DFT-HSE06 gives Hf4CoNi3Si4 [Pmm2] a volume of 16 Å³ per atom. DFT-PBEsol predicts that MgAg2GeSe4 [Aem2] has a volume of 25 Å³ per atom. optB86b-vdW gives Pt8Ge [I4/mmm] a volume of 15 Å³ per atom. PET-OMat-S (machine-learned potential) gives Pd4In3Sn3 [P2/c] a volume of 21 Å³ per atom. MACE-MPA-0 (machine-learned potential) gives CdCoO2 [P4/mmm] a volume of 12 Å³ per atom. MACE-MPA-0 (machine-learned potential) gives V7Mn [I4/mmm] a volume of 13 Å³ per atom. HSE12 predicts that AuNi2InSn4 [P-3m1] (biaxially strained by +0.5% in the (11-20) plane) has a volume of 21 Å³ per atom. r2SCAN+rVV10 predicts that PbS [Amm2] has a volume of 29 Å³ per atom. Experiment gives PbS (Fm-3m) a volume of 25.86 Å³/atom (120 K, diffraction).